DFT results

MgHf2Zr (P4mm) was studied in sX-LDA, where its calculated E<sub>g</sub> equals 0.00 eV.

Within BLYP, hexagonal AlRh<sub>6</sub>Si<sub>4</sub> (P-6m2) is found to have a calculated E<sub>g</sub> of 0.00 eV.

Within r2SCAN+rVV10, trigonal Mo<sub>3</sub>SnS<sub>7</sub>Te (P3m1) (+0.5% uniaxial strain along [1-100]) is found to have a calculated E<sub>g</sub> of 0.00 eV.

Within mBEEF, tetragonal Ca<sub>2</sub>CuAuO<sub>4</sub> (P4/mmm) is found to have a calculated E<sub>g</sub> of 0.00 eV.

Within PBEsol+U, triclinic Au<sub>2</sub>CdZn<sub>3</sub>AlGaS<sub>8</sub> (P1) is found to have a calculated E<sub>g</sub> of 1.25 eV.

Within PBEsol+D3(BJ), rhombohedral InGaZnO<sub>4</sub> (IGZO) (R3m) (+1% biaxial strain in the (0001) plane) is found to have a calculated E<sub>g</sub> of 1.18 eV. Experiment gives unstrained InGaZnO4 (phase not stated) a band gap of 3.4 eV.

monoclinic CdHgTeSe (Cm) (on the lattice of MgHgTeSe) was studied in B1WC, where its calculated E<sub>g</sub> equals 0.63 eV.

Within DFT-HSE06, monoclinic Pt<sub>4</sub>Te<sub>4</sub>SSe<sub>3</sub> (Cm) is found to have a calculated E<sub>g</sub> of 0.00 eV.

Within BEEF-vdW, tetragonal MgZn<sub>2</sub>S<sub>3</sub> (P-4m2) is found to have a calculated E<sub>g</sub> of 2.40 eV.

trigonal InBAl<sub>6</sub>N<sub>8</sub> (P3m1) was studied in evGW0@r2SCAN, where its calculated E<sub>g</sub> equals 2.54 eV.

trigonal RbPbTlBr<sub>6</sub> (P312) was studied in DFT-HSE06, where its calculated E<sub>g</sub> equals 2.21 eV.

BaPdTe (F-43m) was studied in DFT-HSE06, where its calculated E<sub>g</sub> equals 1.44 eV.

monoclinic Pb<sub>5</sub>C<sub>4</sub>Ge (Cm) was studied in DFT-r2SCAN, where its calculated E<sub>g</sub> equals 0.00 eV.

Within DFT-HSE06, Ta2O5 (Cmmm) (at 9 GPa) is found to have a calculated E<sub>g</sub> of 3.77 eV. In experiments on Ta2O5 (phase not stated) at ambient pressure, the band gap is 4.2 eV (300 K).

Mg2AuCu (P4/mmm) (on the lattice of Mg2AuAg) was studied in DFT-HSE06, where its calculated E<sub>g</sub> equals 0.00 eV.

tetragonal MgCd<sub>2</sub>WN<sub>4</sub> (I-42m) (on the lattice of MgZn2WN4) was studied in DFT-r2SCAN, where its calculated E<sub>g</sub> equals 2.36 eV.

Within GW (G₀W₀@r2SCAN), AsNO (Cc) (on the lattice of PNO) is found to have a calculated E<sub>g</sub> of 4.84 eV.

Within M05, orthorhombic SrIn<sub>2</sub>O<sub>4</sub> (strontium indate) (Pnma) (-3% biaxial strain in the (010) plane) is found to have a calculated E<sub>g</sub> of 4.57 eV. In the lab, unstrained SrIn2O4 (tunnel structure, Pnma) shows a band gap of 3.6 eV.

orthorhombic LiAuO<sub>2</sub> (Cmcm) was studied in DFT-r2SCAN, where its calculated E<sub>g</sub> equals 1.22 eV.

Within sX-LDA, hexagonal LaZnSi (P-6m2) is found to have a calculated E<sub>g</sub> of 0.00 eV.

tetragonal ZrAu<sub>5</sub>Sb (P4/mmm) was studied in DFT-HSE06, where its calculated E<sub>g</sub> equals 0.00 eV.

rhombohedral InGa<sub>3</sub>AlN<sub>5</sub> (R3m) was studied in DFT-r2SCAN, where its calculated E<sub>g</sub> equals 1.15 eV.

Within vdW-DF-cx, monoclinic WMoSe<sub>4</sub> (Cm) (at 4 GPa) is found to have a calculated E<sub>g</sub> of 0.64 eV. Experiment gives Mo0.5W0.5Se2 (monolayer, P63/mmc) an optical gap of 1.65 eV (monolayer, 12 K, photoluminescence).

Within HSE06+D3, orthorhombic Cl<sub>3</sub>F (Cmc2<sub>1</sub>) is found to have a calculated E<sub>g</sub> of 4.41 eV.

Ba4Sr6PdPt (C2/m) was studied in HISS, where its calculated E<sub>g</sub> equals 0.00 eV.

orthorhombic InB<sub>4</sub>N<sub>5</sub> (Imm2) (at 1.5 GPa) was studied in DFT-PBEsol, where its calculated E<sub>g</sub> equals 1.74 eV.

Within HISS+SOC, tetragonal Na<sub>2</sub>NiSnTe<sub>4</sub> (I-4) is found to have a calculated E<sub>g</sub> of 1.07 eV.

Within sX-LDA, B1 cadmium sulfide (+1% uniaxial strain along [110]) is found to have a calculated E<sub>g</sub> of 0.93 eV. In the lab, unstrained CdS (phase not stated) shows a band gap of 2.42 eV (direct, bulk).

cubic Rb<sub>2</sub>PbZnF<sub>6</sub> (Fm-3m) (at 5 GPa) was studied in mTASK, where its calculated E<sub>g</sub> equals 6.07 eV.

Within DD-RSH-CAM+SOC, rhombohedral Cs<sub>2</sub>AuF (R-3m) is found to have a calculated E<sub>g</sub> of 3.75 eV.

Within rVV10, TiVSeTe3 (P3m1) is found to have a calculated E<sub>g</sub> of 0.00 eV.

trigonal Cs<sub>2</sub>PbF<sub>6</sub> (P-3m1) was studied in HISS, where its calculated E<sub>g</sub> equals 7.05 eV.